Calculated properties

Calculations on CuIn3P2S2 in P-4m2 with HSE yield a calculated bandgap of 1.06 eV. With PBE0, we obtain for La2 O5 Sr2 in Cmce a calculated bandgap of 5.69 eV. With r²SCAN+rVV10, we obtain for Ta2TeSe2 in P21/m a calculated bandgap of 0.00 eV. With r²SCAN, we obtain for Co6 In1 Ti5 in Cmmm a calculated bandgap of 0.00 eV. Calculations on O47 W17 in P2/m with HSE yield a calculated bandgap of 0.00 eV. With HSE, we obtain for Al2 Mg1 S4 in R-3m a calculated bandgap of 2.98 eV. Experiment gives Al2 Mg1 S4 (Pnma) an optical gap of 4.33 eV (at 13 K, by optical absorption, on a single crystal). Calculations on Be1 Cu2 S4 Si1 in I-42m with HSE yield a calculated bandgap of 2.71 eV. With r²SCAN+U, we obtain for C2 Cu1 K2 O6 in Fdd2 a calculated bandgap of 2.14 eV. With evGW0, we obtain for LiBaSb in P63/mmc a calculated bandgap of 1.72 eV. With r²SCANh, we obtain for CdInAlSe4 in I-4 a calculated bandgap of 2.48 eV. Calculations on Ga2Te2Se in Cc with HSE yield a calculated bandgap of 1.94 eV. As measured, Ga2Te2Se (defect zincblende with ordered vacancy planes, F-43m) has a band gap of 1.22 eV (optical transmission and reflectance). Calculations on Cl1 N1 Sr2 in R-3m with HSE yield a calculated bandgap of 2.88 eV. Calculations on Al2 Mg3 Se6 in R3 with HSE yield a calculated bandgap of 3.12 eV. With an optimally tuned hybrid with spin-orbit coupling, we obtain for AgMgGaSe3 in Cm a calculated bandgap of 1.83 eV. With r²SCAN, we obtain for B1 Ir1 Rh1 in Pnma a calculated bandgap of 0.00 eV. With GW (G₀W₀@r²SCAN), we obtain for Ge1 Li8 O6 in P63cm (start: r²SCAN) a calculated bandgap of 7.08 eV.